Q: What does r²SCAN give for Zr$_{3}$ScN$_{4}$ in R-3m (spin-orbit: if heavy)?
A: The phonon-limited resistivity at 300 K along the most conductive direction (r2SCAN, with any spin-orbit correction) is 16.65 μΩ·cm, the resistivity anisotropy ρ$_{max}$/ρ$_{min}$ (r2SCAN, with any spin-orbit correction) is 1.48, the phonon-limited resistivity at 77 K from the Ziman formula (r2SCAN, including any spin-orbit correction) is 1.55 μΩ·cm, the r2SCAN phonon-limited temperature coefficient of resistivity α at 300 K with any correction for spin-orbit coupling is 0.438 % per K, the electron transport relaxation time τ$_{tr}$ at 300 K (Drude model, r2SCAN, incl. any SOC correction) is 5.6 fs and the Drude plasma frequency from r2SCAN, SOC-corrected where applicable is 6.87 eV.

Q: What does r²SCAN give for a (110)-oriented surface of CeSr$_{2}$O$_{4}$ in Pbam?
A: The specific surface energy is 1.05 J/m^2.

Task: estimate the r²SCAN result for IrSr$_{2}$O$_{4}$ in I4/mmm.
Answer: mass per unit volume 7.39 g/cm³, ΔE vs. competing phases 26 meV atom⁻¹, cohesive energy per atom 5.33 eV atom⁻¹ and electronic DOS g(E$_{F}$) 0.30 per eV per atom

Q: What does r²SCAN give for SnPd in Pnma?
A: The formation energy is -0.51 eV atom⁻¹.

Q: What does r²SCAN give for the (10-14) surface of KRuF6 in R-3m?
A: The specific surface energy is 0.16 J/m^2.

Q: What does r2SCAN+rVV10, from the Fermi surface give for HfSc$_{2}$Se$_{4}$ in Cmmm?
A: The ⟨ħω_p⟩ is 3.83 eV.

Task: estimate the r2SCAN+rVV10 result for Sn$_{2}$Ag$_{2}$Te$_{3}$ in P2$_{1}$/c.
Answer: formation energy -0.10 eV atom⁻¹

Task: estimate the Boltzmann equation in the hybrid HSE06 result for wolframite-type manganese tungstate (temperature: 300).
Answer: average phonon broadening relative to mode frequency at 300 K from the BTE with the HSE06 hybrid functional 2.22 % and HSE06 BTE fraction of phonon thermal conductivity arising from intermode tunneling at 300 K 7.08 %

Task: estimate the r2SCANh result for Nb$_{2}$LiO$_{5}$ in P2$_{1}$/c.
Answer: theoretical minimum direct band gap 1.05 eV, theoretical band gap with SOC 1.01 eV, mass per unit volume 4.88 g/cm³ and ΔE vs. competing phases 102 meV atom⁻¹

Task: estimate the r²SCAN result for Zr$_{2}$CS MAX phase.
Answer: bulk elastic modulus 173 GPa
Experimentally, it has a bulk modulus of 186 GPa (powder, 295 K, synchrotron XRD in a diamond anvil cell to 46 GPa).

Q: What does Boltzmann equation in r2SCAN give for VMnO$_{4}$ in Imma (remark: without scattering by spins)?
A: The anisotropy factor κ$_{lat}$(max)/κ$_{lat}$(min) at T = 300 K from the BTE with the r2SCAN meta-GGA is 3.71, the lowest directional κ$_{L}$ at 300 K (r2SCAN, phonon BTE) is 4.99 W/(m K) and the κ$_{l}$,avg at T = 300 K (r²SCAN) is 12.89 W/(m K).

Q: What does r²SCAN give for Bi$_{2}$La$_{3}$Te in C2/m?
A: The intrinsic resistivity at 300 K is 27.1 μΩ·cm.

Q: What does HSE06+D3 give for ZnBeS2 in R3m?
A: The ε$_{s}$ is 7.6.

Q: What does r²SCAN give for chalcopyrite AgInS2 in I-42d?
A: The mass per unit volume is 4.84 g/cm³, the ΔE vs. competing phases is -31 meV atom⁻¹ and the cohesive energy per atom is 3.37 eV atom⁻¹.
Experiment gives it a density of 5 g/cm³ (chalcopyrite, X-ray).

Q: What does r²SCAN give for CuY$_{2}$Se in Cmcm?
A: The mean atomic volume is 23.0 Å³/atom.

Q: What does Boltzmann equation in the hybrid HSE06, with O's mass set to 89 give for Y2O2(O2) in C2/m (temperature: 300, mass of: O, mass: 89.0)?
A: The average lattice thermal conductivity at 300 K from the Boltzmann transport equation (HSE06, mass of one element changed) is 9.93 W/(m K), the lattice thermal conductivity along the most conductive direction at 300 K from the Boltzmann transport equation (HSE06, atomic mass of one element changed) is 10.22 W/(m K), the phonon thermal conductivity κ$_{ph}$ in the lowest-κ direction at 300 K, from the Boltzmann equation with the HSE06 hybrid functional and a modified mass for one element is 9.41 W/(m K), the lattice thermal conductivity anisotropy ratio κ$_{max}$/κ$_{min}$ at 300 K (BTE, HSE06, one element's mass changed) is 1.09, the average isotopically pure lattice thermal conductivity at 300 K (BTE, HSE06, atomic mass of one element changed) is 9.95 W/(m K) and the average fractional linewidth Γ/ω at T = 300 K from the HSE06 phonon BTE with a fictitious mass for one atomic species is 1.18 %.

Q: What does r2SCAN, with independent particles give for IrSmSb in Pnma?
A: The k$_{film}$(365 nm) is 2.02 and the film n at 365 nm is 2.76.

Task: estimate the r2SCAN+rVV10 result for GaCsSe$_{3}$ in P2$_{1}$/c.
Answer: magnetic moment per atom 0.00 μ_B/atom

Task: estimate the Boltzmann equation in r2SCAN result for ordered BeSn$_{0.5}$Si$_{0.5}$P$_{2}$ in I-4.
Answer: wave-like tunneling fraction of the lattice thermal conductivity at 300 K from the Boltzmann transport equation with r2SCAN 0.19 %, anisotropy factor κ$_{lat}$(max)/κ$_{lat}$(min) at T = 300 K from the BTE with the r2SCAN meta-GGA 1.25, lowest directional κ$_{L}$ at 300 K (r2SCAN, phonon BTE) 36.88 W/(m K), average phonon broadening relative to mode frequency at 300 K from the BTE with the r2SCAN functional 0.32 % and κ$_{l}$,avg at T = 300 K (r²SCAN) 43.1 W/(m K)

Task: estimate the r²SCAN result for SrTa4O6 in P4/mmm.
Answer: formation energy -2.65 eV atom⁻¹

Task: estimate the r²SCAN result for a (110)-oriented surface of TaGa$_{2}$Sr$_{2}$SbO$_{10}$ in P2/c.
Answer: specific surface energy 1.21 J/m^2

Q: What does r²SCAN give for AgCaSr in P2$_{1}$/c?
A: The formation energy is -0.20 eV atom⁻¹.

Q: What does r²SCAN give for AlAg$_{3}$ in R3?
A: The formation energy is -0.06 eV atom⁻¹.

Q: What does r2SCAN+U give for NiZnSi$_{2}$O$_{6}$ in C2/c?
A: The mean atomic volume is 10.8 Å³/atom.